Crystal  Symmetry  Case  expt.  Functional  Ionization energy [eV]
CdZnO2(11-20)  P3m1, No. 156  6.9 Å film  -  RPBE  5.65
wurtzite MgTe  P63mc  (10-10) surface, 4.0 Å film  -  PBEsol  5.84
SnSi3C4  P3m1  (11-20) surface, 8.0 Å film  -  PBEsol  5.02
rock-salt BaTe(110)  Fm-3m, No. 225  19.7 Å film  BaTe (cubic, Fm-3m): ionisation energy 4.8 eV (298 K, photoelectric threshold)  PBEsol  3.97
wurtzite SiGe(11-20)  -  9.9 Å film, hydrogen-capped  -  PBE  4.62
GaAl3S6  Cm  (010) surface, 3.6 Å film  -  r2SCAN  5.84
OsSbSe  P21/c  (100) surface, 11.7 Å film  -  PBEsol  4.74
Al5GaAs6(10-10)  P31m, No. 157  18.2 Å film  -  r2SCAN+D3(BJ)-ATM  5.50
Ga2NAs(11-20)  R3m, No. 160  7.1 Å film  -  PBE+D3  4.88
Cd2SSe(11-20)  R3m, No. 160  6.3 Å film  -  PBE  5.71
MgZn2O3(010)  Imm2, No. 44  19.6 Å film  -  PBE  6.09
rutile (TiO2)  -  (001)-oriented surface, 4.5 Å film  ionisation energy 7.57 eV (single crystal, (001) face, UPS work function plus XPS valence-band edge)  PBEsol  5.46